Computed values

| compound | symmetry | method | volume [A^3/atom] | measured |
|---|---|---|---|---|
| orthorhombic ZrSn2O6 | Pbcn | r2SCAN meta-GGA | 12.1 | - |
| hexagonal Ru2B | P63/mmc | r2SCAN meta-GGA | 11.3 | - |
| cubic NiO | Fm-3m | r2SCAN meta-GGA | 9.0 | volume = 9.11 Å³/atom (diffraction) |
| triclinic Ag16BiAl7B8Se32 | P1 | r²SCANh | 22.0 | - |
| hexagonal In2Zr6As3S6 | P63/m | r2SCAN meta-GGA | 23.1 | - |
| monoclinic K23Tl(CN2)12 | Cm | r2SCAN meta-GGA | 18.0 | - |
| monoclinic ErY2CuO6 | C2/m | r2SCAN meta-GGA | 13.5 | - |
| Sc2OsSi | F-43m | r²SCAN+rVV10 | 15.8 | - |
| monoclinic Mg2HgS2Br2 | C2/m | HSE06 hybrid DFT | 26.8 | - |
| orthorhombic Ti2BC | Cmcm | DFT-LDA | 10.1 | - |
| tetragonal CeGeO4 | I41/amd | r2SCAN meta-GGA | 13.6 | - |
| tetragonal BaYGe | P4/nmm | r2SCAN meta-GGA | 33.2 | - |
| triclinic Zr3TeO8 | P1 | r2SCAN meta-GGA | 12.3 | - |
| tetragonal Na2MgSiTe4 | I-4 | r²SCAN+rVV10 | 33.3 | - |
| orthorhombic Nb2SnB3 | Immm | r2SCAN meta-GGA | 13.2 | - |
| monoclinic Ta2WS6 | C2/m | r2SCAN meta-GGA | 20.0 | - |